Simulation summary

* NiAs-type TiS: LDA mean atomic volume 14.0 Å³/atom [experiment: volume 15.18 Å³/atom (diffraction)]
* B2 CoAl in Pm-3m: MS2 computed band gap E_g 0.00 eV [experiment: band gap 0 eV (metallic, no gap)]
* Ru3CuCo3 in R3m: PBEsol calculated density 10.80 g/cm^3, average nearest-neighbor distance 2.506 Å, cell parameter a 2.579 Å, lattice parameter c 43.51 Å, average of the 12 shortest interatomic distances from the Cu site 2.612 Å
* CrAlF6 in P4/mmm, P4/mmm ordered phase, 67% dissimilar pairs: HSE06 magnetic moment per atom 0.38 μB per atom
* PtNi4Zn in Cmmm, ferromagnetic (001) sheets with alternating magnetization: PBEsol calculated density 11.85 g/cm^3, average nearest-neighbor distance 2.467 Å
* Y2Pt2In in P4/mbm, +3% biaxial strain in the (001) plane: r²SCAN total energy per atom referenced to zero strain 19.54 meV per atom, ⟨σ_∥⟩ (tension positive) 4.696 GPa
* SiO2 in P6_322, under uniaxial strain of -1.6% in the [11-20] direction: TASK (remark: doubtful) hole eff. mass (directional harmonic avg.) 1.686 m_e
* Mn2P in P6_3/mmc: TM formation enthalpy -0.24 eV/atom
* NiAu2 in Cmmm: SCAN+rVV10 (remark: doubtful: it includes the strain energy of another functional's geometry) formation enthalpy 0.10 eV/atom
* AsCl3 in R-3, under 3 GPa: vdW-DF mean atomic volume 26.3 Å³/atom
* Sr2Nb2O7 in Cmc2_1, biaxially strained by -4.5% in the (001) plane: GW (G0W0 from r²SCAN) computed smallest direct gap 5.283 eV [experiment: unstrained Sr2Nb2O7 (layered perovskite, Cmc21): band gap 3.9 eV]
* Ag2CuIn2 in I4mm: r²SCAN mean atomic volume 18.8 Å³/atom
* cinnabar-type HgSe, under +2.4% shear between [11-20] and [1-100]: GW (G0W0 from HSE06) absorption edge at α = 10 μm⁻¹ 2.905 eV, reflectance at 589 nm 29.98 %, refractive index at a wavelength of 589 nm 3.414, extinction coefficient k at 589 nm 0.139, refractive index at a wavelength of 193 nm 1.471, extinction coefficient k at 193 nm 2.135 [experiment: unstrained HgSe (F-43m): refractive index 3.46 (at 589 nm)]
* PbCdSTe in I-4m2: r²SCAN density of states N(E) averaged over approximately E_F ± 0.2 eV 0.052 states/eV per atom
* MoCu3 in Fm-3m, in the unit cell of TiCu3: r²SCAN computed band gap E_g 0.00 eV
* U2Co3Al in P6_3/mmc: PBEsol mean atomic volume 14.0 Å³/atom
* AcRuCoO6 in P312: r²SCAN cell parameter a 5.064 Å, lattice parameter c 5.308 Å, calculated density 6.803 g/cm^3, average nearest-neighbor distance 1.952 Å
* Sb5P, sheet: PBEsol (remark: doubtful) vacuum work function 3.92 eV
* ordered GaTe0.25Se0.75 in P6_3mc, under uniaxial strain of +1% in the [1-100] direction: rev-vdW-DF2 mean atomic volume 26.5 Å³/atom
* ordered Hf0.5Zr0.25Ti0.25O2 in C2/m: HSE06 (remark: doubtful: it includes the strain energy of another functional's geometry) formation enthalpy -3.56 eV/atom
* Ti3Ir2PdGaAl2 in Amm2: LDA mean atomic volume 14.7 Å³/atom
* HfWSiGe in P21/m: r²SCAN mean atomic volume 16.2 Å³/atom
* MgMnCl4 in P2/m: PBEsol (remark: doubtful: it includes the strain energy of another functional's geometry) formation enthalpy -1.48 eV/atom
* LaPdInGa2 in Imm2: r²SCAN formation enthalpy -0.75 eV/atom
* LaZnSb in P6_3/mmc: PET-MAD-S 1.6 (machine-learned potential) (remark: doubtful: it relaxed to a cell whose proportions differ from the given one's by over 8%) bulk modulus 54 GPa
* CoPd in R-3m, under 9 GPa: PBEsol orbital contribution to the magnetic moment of the most magnetic element 0.094 μ_B
* MnRuZnGa in F-43m, spin-parallel state: PBEsol density of states N(E) averaged over approximately E_F ± 0.4 eV 0.485 states/eV per atom, spin polarization around the Fermi energy -29.84 %, maximum site-projected spin moment 3.067 μ_B
* Zn2CdTe3 in Cmc2_1: GW (G0W0 from r²SCAN) computed band gap E_g 2.16 eV
* YCo2In in P6_3/mmc: vdW-DF-cx density of states N(E) averaged over approximately E_F ± 0.2 eV 1.255 states/eV per atom, spin polarization around the Fermi energy -46.94 %, maximum site-projected spin moment 0.964 μ_B
* Ti2TaCu6 in P6/mmm, under 3 GPa: PET-OMAD-S (machine-learned potential) mean atomic volume 12.7 Å³/atom
* Ta5W3 in R32, +2% uniaxial strain along [0001]: PBEsol density of states N(E) averaged over approximately E_F ± 0.2 eV 1.090 states/eV per atom, total energy per atom referenced to zero strain 2.556 meV per atom, uniaxial stress (+ tensile, − compressive) 2.405 GPa
* TiPt7 in P-6m2: EAM (force field) G_VRH 54.64 GPa, VRH Young's modulus 152.6 GPa, C11 350.7 GPa, C12 224.6 GPa, C13 181.6 GPa, C33 340.2 GPa